Computed values

Q: What does DFT-LDA give for a neutral copper interstitial defect in Ge₃Si₅ (Amm2, #38) (+1% equibiaxial strain in (100) ∥ cubic {110}, supercell size: 32 atoms, μ at the Ge-rich limit) (remark: doubtful: it includes the strain energy of another functional's geometry)?
A: The defect formation energy is 1.45 eV.

Task: estimate the GGA-PBE result for the (100) surface of IrCu2Al3 (Cmmm) (4.2 Å film) (remark: doubtful: it includes the strain energy of another functional's geometry).
Answer: E_surf 1.22 J/m²

Q: What does optB86b-vdW give for BiSbSe₂Te (C2/m, #12)?
A: The theoretical direct band gap is 0.243 eV.
As measured, BiSbSe2Te (tetradymite solid solution, R-3m) has a band gap of 0.3 eV (77 K, scanning tunneling spectroscopy).

Q: What does r2SCAN meta-GGA give for a neutral Ge vacancy (site 5 of 5) in SnGe7 (Amm2) (32-atom cell)?
A: The average outward relaxation of the first-neighbor shell around the defect is -0.042 Å and the displacement d_max of the most displaced host atom is 0.253 Å.

Task: estimate the GGA-PBE result for the (0001) face of β-Si₃N₄ (film 4.4 angstroms in thickness).
Answer: conduction band minimum below the vacuum level 4.65 eV
Measurements on Si3N4 (amorphous) find an electron affinity of 2.1 eV.

Task: estimate the PET-OMat-S (machine-learned potential) result for In₃PAs₂ (I-4m2, #119).
Answer: enthalpy of formation -0.23 eV atom⁻¹

Task: estimate the r2SCAN meta-GGA result for the (11-20) face of HgZn₄Se₃Te₂ (R3m, #160) (film 4.2 angstroms in thickness).
Answer: E_surf 0.20 J/m²

Q: What does HSE06@PBE give for the (010) surface of In3P2As (Imm2) (18.9 Å film)?
A: The ionization potential is 5.38 eV.